Q: What does DFT (r2SCAN) give for ordered Cs0.6K0.4Au (space group R-3m)?
A: The ΔE_f is -0.3 eV atom⁻¹.

Q: What does DFT-PBE give for NiAsP (space group Cc)?
A: The ΔE_f is -0.3 eV atom⁻¹.

Q: What does DFT (r2SCAN) give for ThPt2Ge2 (space group P4/nmm)?
A: The ΔE_f is -1.0 eV atom⁻¹.

Q: What does DFT (r2SCAN) give for TlBa2BiTe4 (space group C2/m)?
A: The ΔE_f is -1.2 eV atom⁻¹.

Task: estimate the DFT (r2SCAN) result for LaYMn2O6 (space group R3).
Answer: ΔE_f -3.0 eV atom⁻¹

Q: What does r²SCAN+D4 give for P2NBr7 (space group C2)?
A: The ΔE_f is -0.4 eV atom⁻¹.

Q: What does DFT-PBE give for AuIrF8 (space group C2/m)?
A: The ΔE_f is -1.3 eV atom⁻¹.

Task: estimate the hybrid DFT (HSE06) result for cubic perovskite CsCaF3 (space group Pm-3m).
Answer: ΔE_f -3.6 eV atom⁻¹

Q: What does DFT (r2SCAN) give for RbK2Mg2F7 (space group I4/mmm)?
A: The ΔE_f is -3.5 eV atom⁻¹.

Q: What does r²SCAN+rVV10 give for YNi2B2 (space group C2/c)?
A: The ΔE_f is -0.6 eV atom⁻¹.

Q: What does DFT-PBE give for Ca4HfN4 (space group P-1)?
A: The ΔE_f is -1.1 eV atom⁻¹.

Task: estimate the DFT (r2SCAN) result for V3AsN (space group Cmcm) (no spin).
Answer: ΔE_f -0.9 eV atom⁻¹

Q: What does DFT (r2SCAN) give for Ca3La3CoBi2 (space group P-62m)?
A: The ΔE_f is -0.5 eV atom⁻¹.

Q: What does r²SCAN+rVV10 give for NpCl4 (space group I41/amd)?
A: The ΔE_f is -2.2 eV atom⁻¹.
In the lab, NpCl4 (I41/amd) shows a formation enthalpy of -984 kJ/mol (298.15 K, value selected in the NEA critical review).

Task: estimate the DFT-PBE result for Ti3SnV2S4 (space group P-6m2) (no spin).
Answer: ΔE_f -1.0 eV atom⁻¹

Q: What does HSEsol give for YAgSn2Se4 (space group C2/m)?
A: The ΔE_f is -0.9 eV atom⁻¹.

Q: What does DFT (r2SCAN) give for α-Ga4GeO8 (space group C2/m)?
A: The ΔE_f is -2.0 eV atom⁻¹.

Q: What does DFT (r2SCAN) give for Sc3Pt3BeSi2 (space group P-62m)?
A: The ΔE_f is -1.2 eV atom⁻¹.

Q: What does DFT (r2SCAN) give for Ta2Ru (space group I4/mmm)?
A: The ΔE_f is -0.3 eV atom⁻¹.

Q: What does r²SCAN+rVV10 give for LiAlS2 (space group Pmc21)?
A: The ΔE_f is -1.5 eV atom⁻¹.

Task: estimate the DFT (r2SCAN) result for LaFe4P12 (space group Im-3).
Answer: ΔE_f -0.6 eV atom⁻¹

Task: estimate the r²SCAN+rVV10 result for SrCuF4 (space group I4/mcm).
Answer: ΔE_f -3.1 eV atom⁻¹

Task: estimate the DFT (r2SCAN) result for CaZnGe (space group P63/mmc).
Answer: ΔE_f -0.6 eV atom⁻¹

Task: estimate the DFT (r2SCAN) result for PON (space group Cc).
Answer: ΔE_f -1.3 eV atom⁻¹
As measured, PON (alloy, I-42d) has a formation enthalpy of -371.7 kJ/mol (298 K, high-temperature solution calorimetry in sodium molybdate melt).

Q: What does DFT-PBE give for Pu2MgRu (space group P4/mmm)?
A: The ΔE_f is 0.0 eV atom⁻¹.

Q: What does r²SCAN+U give for CsCr2Cl6 (space group Cm)?
A: The ΔE_f is -1.6 eV atom⁻¹.

Q: What does r²SCAN+U give for NiOsO3(OH) (space group P21)?
A: The ΔE_f is -1.2 eV atom⁻¹.

Task: estimate the r²SCAN+rVV10 result for ZnSnBr4 (space group P-421c).
Answer: ΔE_f -0.9 eV atom⁻¹

Q: What does hybrid DFT (HSE06) give for SrAgTeF (space group P4/nmm)?
A: The ΔE_f is -2.1 eV atom⁻¹.

Task: estimate the r²SCAN+D4 result for monoclinic CuF2 (space group P21/c).
Answer: ΔE_f -1.8 eV atom⁻¹
In the lab, it shows a formation enthalpy of -545.5 kJ/mol (single crystal, 298.15 K).

Q: What does r²SCAN+rVV10 give for Ba2BiTe (space group P63/mmc)?
A: The ΔE_f is -1.5 eV atom⁻¹.

Q: What does r²SCAN+rVV10 give for Li5CuSbAs (space group Pmma)?
A: The ΔE_f is -0.6 eV atom⁻¹.